Simulation summary

FeB-type titanium monosilicide, under uniaxial strain of -3.6% in the [100] direction by DFT-LDA → lattice constant a 6.179 Å, lattice constant b 3.646 Å, lattice constant c 4.962 Å, density 4.512 g/cm³, mean distance to the nearest neighbour 2.456 Å, shortest distance from Ti to its first shell of neighbours 2.525 Å; vs measured: TiSi (Pnma): a = 6.55, b = 3.64, c = 4.99 Å (published cell of synthetic TiSi, on the paper's own axes); unstrained TiSi (Pnma): density 4.32 g/cm³ (X-ray)
CrMo3O12 (Pm) by GGA-PBE → hole mass (harmonic mean over directions) 1.838 m_e
bismuth vanadate (No. 60) by optB88-vdW → computed band gap 2.4 eV
GeBi₄Te₇ (No. 164), under uniaxial strain of +1.2% in the [112̄0] direction by rev-vdW-DF2 → mean electron mass 0.11 m_e; vs measured: GeBi4Te7 (P-3m1): electron mass 0.27 m_e (298 K, conductivity mass, strongly degenerate n-type, plasma-edge reflectivity)
Y2GeSiO7 (Cm), +1.5% uniaxial strain along [001], other dimensions held by HSE06@PBE → computed smallest direct gap 6.109 eV
PtPd4NiSi3 (Pm) by GGA-PBE (remark: doubtful: it includes the strain energy of another functional's geometry) → energy of formation -0.6 eV/atom
NaAuCl₂ (No. 38) by GGA-PBEsol → energy of formation -0.8 eV/atom
CsLiSnN₂ (No. 115), (001) plane strained biaxially by +1% by PBEsol+D3(BJ) → computed smallest direct gap 0.862 eV